First-principles data

crystal, symmetry, system, theory, remark, result, experiment
Zn3PbSn2P6, No. 115, -, SevenNet-l3i5 (machine-learned potential), without LO-TO splitting, maximum zone-center phonon frequency (no LO-TO splitting) 316 1/cm, -
Cu2SnPAs, No. 99, -, PBE, -, theoretical density 5.782 g/cm³; average distance from each atom to its closest neighbor 2.531 Å; cell parameter a 3.770 Å; unit-cell edge length c 7.108 Å; average of the 5 shortest interatomic distances from the Sn site 2.878 Å, -
SnSSe, No. 8, -, PET-OMat-S+D3(BJ) (machine-learned potential), -, mean atomic volume 24.3 Å^3/atom, -
Cr2Te3, No. 148, uniaxial strain ∥ [0001]: +2.4%, HSE06, -, largest on-site spin moment 3.185 μ_B, "Cr2Te3 (P-31c): ordered moment 2.78 μB (for Cr, the largest of three Cr sites, by neutron scattering, on a single crystal)"